Computed values

Compound, Space group, Case, Theory, Result, measured
tetragonal CrN, I4/mmm, +2.25% shear deformation between [110] and [001], DFT (PBE), mean distance to the closest neighbouring atom 2.060 Å; distance from nitrogen to the closest atom in its first coordination shell 2.060 Å; longest center-to-vertex distance in the N coordination polyhedron 2.074 Å, -
rutile-type SiO2, -, "-3.6% uniaxial deformation along [110], cell otherwise fixed", DFT (PBEsol), theoretical minimum direct band gap 5.732 eV, "unstrained SiO2 (P42/mnm): optical gap = 8.75 eV (single crystal, 290 K, optical absorption threshold)"
tetragonal SnWS5, I4mm, -, DFT (PBE), theoretical VBM–CBM gap 0.00 eV, -
EuGaAl3, I-4m2, +2% biaxial strain in the (001) plane, DFT (PBEsol), magnetic moment per atom 1.37 μ_B/atom, -